formula & space group & case & method & remark & result & lab value \\
\hline
C$_{26}$H$_{16}$O$_{2}$ & No. 14 & at 0.5 GPa & r2SCAN+D4 & doubtful: the cell isn't fully relaxed & electron band mass 1.25 m_0 & - \\
Sc2Ni2Zn & Immm & at 4 GPa & SOGGA & - & volume 14.8 Å^3/atom & - \\
NiAs-type aluminum monophosphide & No. 194 & - & PET-OMAD-S (machine-learned potential) & - & volume 15.9 Å^3/atom & - \\
SnTe & I4/mmm & on the lattice of PbTe & LAK & - & calculated energy gap 0.16 eV & unstrained SnTe (rock salt, Fm-3m): band gap = 0.18 eV \\